2H delafossite copper indium oxide, +1.2% biaxial strain in the (0001) plane / PET-OMAD-S+D3(BJ) (machine-learned potential) / wavenumber of the lowest-lying optical phonon at the Brillouin zone centre (negative if imaginary): 27.18 cm⁻¹
TiRuIrAl in P4mm, at 3 GPa / DFT (PBEsol) / wavenumber of the lowest-lying optical phonon at the Brillouin zone centre (negative if imaginary): 147.6 cm⁻¹
AgAl in R-3m, rhombohedral / EAM (force field) (remark: doubtful: it relaxed to a cell whose proportions differ from the given one's by over 8%) / wavenumber of the lowest-lying optical phonon at the Brillouin zone centre (negative if imaginary): 104.5 cm⁻¹
CsCl-type CoSi in Pm-3m, +2.4% biaxial strain in the (111) plane / PET-OMat-S (machine-learned potential) / wavenumber of the lowest-lying optical phonon at the Brillouin zone centre (negative if imaginary): 210.5 cm⁻¹
4H-gold / MACE-MPA-0 (machine-learned potential) / wavenumber of the lowest-lying optical phonon at the Brillouin zone centre (negative if imaginary): 28.59 cm⁻¹
GeMgO6Ti2 in R3, rhombohedral / r2SCAN meta-GGA / wavenumber of the lowest-lying optical phonon at the Brillouin zone centre (negative if imaginary): -78.97 cm⁻¹
PtSiTi in F-43m, cubic / DFT (PBEsol) / wavenumber of the lowest-lying optical phonon at the Brillouin zone centre (negative if imaginary): 258.5 cm⁻¹
AsB2Sb in P3m1, trigonal, -2.4% biaxial strain in the (0001) plane, other dimensions held / DFT (PBEsol) / wavenumber of the lowest-lying optical phonon at the Brillouin zone centre (negative if imaginary): 104.0 cm⁻¹
Cu2Al2SSe3 in C2 / PET-OMat-S (machine-learned potential) / wavenumber of the lowest-lying optical phonon at the Brillouin zone centre (negative if imaginary): 59.39 cm⁻¹
MgBi in P-6m2 / r2SCAN meta-GGA (remark: doubtful: it relaxed to a cell whose proportions differ from the given one's by over 8%) / wavenumber of the lowest-lying optical phonon at the Brillouin zone centre (negative if imaginary): 131.2 cm⁻¹
InN4ScY2 in C2/m, monoclinic, +2% biaxial strain in the (100) plane, other dimensions held / DFT (PBE) / wavenumber of the lowest-lying optical phonon at the Brillouin zone centre (negative if imaginary): 90.01 cm⁻¹ / mean electronic dielectric constant ε∞: 9.594 / zero-frequency electronic refractive index (directional average): 3.097
MgSe3Te3Zn5 in P3m1, trigonal / PET-OMAD-S+D3(BJ) (machine-learned potential) / wavenumber of the lowest-lying optical phonon at the Brillouin zone centre (negative if imaginary): 10.77 cm⁻¹
antimony tritelluride in R-3m, rhombohedral, at 6 GPa / PBE+D4 / wavenumber of the lowest-lying optical phonon at the Brillouin zone centre (negative if imaginary): 64.73 cm⁻¹
LiBa2LaTi4O12 in I4/mmm / SevenNet-l3i5 (machine-learned potential) / wavenumber of the lowest-lying optical phonon at the Brillouin zone centre (negative if imaginary): -196.2 cm⁻¹
Co2Fe2N in P4/mmm, tetragonal / MACE-MPA-0 (machine-learned potential) / wavenumber of the lowest-lying optical phonon at the Brillouin zone centre (negative if imaginary): 94.14 cm⁻¹
KNaS6Ta2 in P4/mmm, tetragonal / r2SCAN meta-GGA / wavenumber of the lowest-lying optical phonon at the Brillouin zone centre (negative if imaginary): -73.76 cm⁻¹
Sb7As in R3m / DFT (PBE) / wavenumber of the lowest-lying optical phonon at the Brillouin zone centre (negative if imaginary): 44.31 cm⁻¹
Al2AsSb in R3m, +0.8% biaxial strain in the (10-10) plane / MACE-MPA-0+D3(BJ) (machine-learned potential) / wavenumber of the lowest-lying optical phonon at the Brillouin zone centre (negative if imaginary): 59.97 cm⁻¹
Ga2AsSb in R3m, on the lattice of In2AsSb / DFT (PBE) / wavenumber of the lowest-lying optical phonon at the Brillouin zone centre (negative if imaginary): 54.34 cm⁻¹
Na2BaMgP2O8 in P-3, -2.25% biaxial strain in the (0001) plane, other dimensions held / DFT (PBE) / wavenumber of the lowest-lying optical phonon at the Brillouin zone centre (negative if imaginary): 95.05 cm⁻¹ / mean electronic dielectric constant ε∞: 2.818 / zero-frequency electronic refractive index (directional average): 1.679 / signed birefringence (nε − nω): -0.002
YAlO3 in Pnma / r2SCAN meta-GGA / wavenumber of the lowest-lying optical phonon at the Brillouin zone centre (negative if imaginary): 130.2 cm⁻¹ / mean electronic dielectric constant ε∞: 3.845 / zero-frequency electronic refractive index (directional average): 1.961; vs measured: electronic permittivity 3.7 (orthorhombic distorted perovskite (Pbnm), single crystal, along c, 300 K, spectroscopic ellipsometry), refractive index 1.95 (single crystal, at 370 nm, Ce-activated)
NbO4Zr in P-4m2, tetragonal / MACE-MPA-0 (machine-learned potential) / wavenumber of the lowest-lying optical phonon at the Brillouin zone centre (negative if imaginary): 39.30 cm⁻¹
AgCl2Li in R-3m, rhombohedral, -0.8% uniaxial strain along [1-100] / optB88-vdW / wavenumber of the lowest-lying optical phonon at the Brillouin zone centre (negative if imaginary): 81.06 cm⁻¹
CoPdAgIn in F-43m, at 4 GPa / PET-OMat-S (machine-learned potential) / wavenumber of the lowest-lying optical phonon at the Brillouin zone centre (negative if imaginary): 115.9 cm⁻¹